First-principles data

## Sc2Ru3Co (R-3m), +2% uniaxial strain along [0001]
r2SCAN results
net magnetic moment μ: 0.15 Bohr magnetons per atom

## HfPdAu (I4mm), on the lattice of HfPdCu
LDA results
DOS within ~0.2 eV of EF: 0.346 states/eV per atom
mean magnitude of the group velocity on the Fermi surface: 5.786 10⁵ m/s

## Zr3Rh2PdAlIn2 (Amm2), +1% biaxial strain in the (001) plane
PET-OMAD-S (machine-learned potential) results
V/N: 18.3 Å^3/atom

## PdCu (R-3m)
r2SCAN results
V/N: 13.4 Å^3/atom
experimental value: PdCu (Pm-3m): volume 13.34 Å³/atom (diffraction)